Computed values

Compound, Symmetry, System, Functional, Remark, Result, lab value
PbS, P6_3mc, ε_biax = -1% in the (0001) plane, GLLB-SC, -, theoretical min. direct gap 1.167 eV, "unstrained PbS (rocksalt, Fm-3m): smallest direct gap = 0.41 eV (300 K, direct)"
CdH2F4, Fddd, -, vdW-DF2, -, "Hill shear modulus 17.56 GPa; isotropic Young's modulus in the Voigt–Reuss–Hill (VRH) scheme 48.32 GPa; VRH Poisson's ratio 0.376; speed of sound (longitudinal, polycrystalline) 4.680 km s⁻¹; transverse elastic wave velocity in the polycrystal 2.088 km s⁻¹", -
C4Mo2SiZr, P3m1, "(11-20) in-plane biaxial strain of +1%, no out-of-plane cell relaxation", DFT (PBEsol), -, theoretical bandgap energy 0.0 eV, -
CdHg3S4, R3m, -2.4% uniaxial strain along [11-20], r2SCAN meta-GGA, -, mean lateral strain ε_lat 0.881 %, -
P2Ru2Sc, I4/mmm, -, PET-MAD-S 1.6 (machine-learned potential), -, "C44 85.19 GPa; VRH Poisson's ratio 0.251; speed of sound (longitudinal, polycrystalline) 6.480 km s⁻¹; transverse elastic wave velocity in the polycrystal 3.739 km s⁻¹; θD from the mean sound velocity 505.4 K", -
Lu4Sc2IrO12, P1, -, HSE12s, -, net spin moment 0.2 μ_B/atom, -
Hg2Cd3SSe4, R3m, on the lattice of Hg2Zn3SSe4, r2SCAN meta-GGA, -, theoretical bandgap energy 0.3 eV, -
Br2SSn2, R-3m, -, rev-vdW-DF2, -, compression modulus 24 GPa, -
ordered Mg0.25Cd0.25Zn0.5O, R3m, ε_biax = +2% in the (11-20) plane, DFT (PBEsol), doubtful: the gap is so narrow that the bands may be inverted, electron band mass 0.12 m_e, -
AuIr2Zr, P4/mmm, -, DFT (PBEsol), -, θD from the mean sound velocity 350.7 K, -
Nb3PtV5, Imm2, -, r2SCAN meta-GGA, -, density 8.903 g/cm³; ⟨dNN⟩ 2.638 Å; lattice parameter a 3.182 Å; b-axis lattice constant 9.176 Å; c lattice constant 9.307 Å; mean bond length between the Pt site and its 14 nearest neighbours 2.896 Å, -
C10H6I6N2O2, P-1, -, evGW0@PBEsol, -, theoretical bandgap energy 2.9 eV, -
palmierite-type O8Sr3V2, -, +0.75% uniaxial deformation along [1-100], DFT (PBEsol), doubtful, electron band mass 1.99 m_e, -
α-O2Se, -, -3.6% uniaxial deformation along [100], G0W0+BSE, -, exciton binding energy (lowest direct state) 0.835 eV; lowest bright exciton energy 4.814 eV; energy at which optical absorption first reaches 10 per micrometre 4.648 eV; reflectance R at λ = 589 nm 13.26 %; index of refraction n for 589 nm light 2.146, unstrained O2Se (P42/mbc): refractive index = 1.76 (at 589 nm)
Mg2Pb5S5Se2, Cm, -, r2SCAN meta-GGA, -, lattice parameter a 18.14 Å; b-axis lattice constant 4.087 Å; c lattice constant 10.07 Å; density 6.683 g/cm³; ⟨dNN⟩ 2.758 Å; lattice angle β of the conventional cell 110.9 °, -
MgTl2CdF6, P4/mmm, at 3 GPa, r2SCAN meta-GGA, doubtful, hole conductivity effective mass (directional harmonic mean) 0.876 m_e, -
Co3Fe8Ni3Pt2, Amm2, -, PET-OMat-S (machine-learned potential), without LO-TO splitting, highest-frequency Γ mode without LO–TO splitting 287 cm⁻¹, -
MnNi12Pt3, P4/mmm, -, PET-OMat-S (machine-learned potential), -, "C44 117.5 GPa; VRH Poisson's ratio 0.305; speed of sound (longitudinal, polycrystalline) 5.146 km s⁻¹; transverse elastic wave velocity in the polycrystal 2.725 km s⁻¹; θD from the mean sound velocity 397.0 K", -
AgCu2Sn4, R-3m, -, PET-OMat-S (machine-learned potential), -, Hill shear modulus 17.82 GPa; isotropic Young's modulus in the Voigt–Reuss–Hill (VRH) scheme 48.65 GPa; C11 83.24 GPa; C12 54.23 GPa; C13 45.03 GPa; C33 85.33 GPa, -
CrNb5, P4/mmm, -, MACE-MPA-0 (machine-learned potential), without LO-TO splitting, highest-frequency Γ mode without LO–TO splitting 227 cm⁻¹, -
Ca2LuNi7P3, I-4m2, -, r2SCAN meta-GGA, -, formation enthalpy -0.7 eV/atom, -
GeIn4STe6, P-3m1, ε_biax = -3% in the (0001) plane, r2SCAN+rVV10, -, volume 29 Å3/atom, -
Al9Cu2, P2_1/c, -, SevenNet-0 (machine-learned potential), -, "Hill shear modulus 16.63 GPa; isotropic Young's modulus in the Voigt–Reuss–Hill (VRH) scheme 46.65 GPa; VRH Poisson's ratio 0.403; speed of sound (longitudinal, polycrystalline) 5.399 km s⁻¹; transverse elastic wave velocity in the polycrystal 2.180 km s⁻¹; θD from the mean sound velocity 292.0 K", -
CsDyO2, R-3m, -, r2SCAN meta-GGA, -, formation enthalpy -2.8 eV/atom, -
Li2SnGeSe4, Cm, on the lattice of Li2SnGeS4, SCAN+rVV10, -, electron band mass 0.27 m_e, -
Cr3Pt5, P4/mmm, lattice parameters set to V3Pt5 values, r2SCAN meta-GGA, -, N(E) within ~0.2 eV of EF 0.992 states/eV per atom; spin polarization ratio near the Fermi energy 56.42 %; Hill shear modulus 95.90 GPa; isotropic Young's modulus in the Voigt–Reuss–Hill (VRH) scheme 252.2 GPa; C11 455.1 GPa; C12 89.83 GPa, -
L10 FeNi, P4/mmm, -, PET-OMat-S (machine-learned potential), -, volume 11 Å3/atom, volume = 11.49 Å³/atom (diffraction)
ordered MoS0.25Se0.75Te, Cm, -, rev-vdW-DF2, -, volume 23 Å3/atom, -
S6Si5, C2/m, +1.6% uniaxial deformation along [100], HSE06 hybrid DFT, -, theoretical bandgap energy 0.0 eV, -
Al3As2P, I-4m2, lattice parameters set to Ga3PAs2 values, evGW0@r2SCAN, -, theoretical bandgap energy 2.2 eV, -
Ta2MoCo8Ni, P3m1, -, DFT (PBEsol), -, N(E) within ~0.4 eV of EF 1.345 states/eV per atom; spin polarization ratio near the Fermi energy -17.47 %; largest atomic spin magnetic moment 0.976 μB, -
2H-WS2, P63/mmc, +2.4% shear strain between [11-20] and [1-100], MVS, doubtful, electron band mass 0.55 m_e, -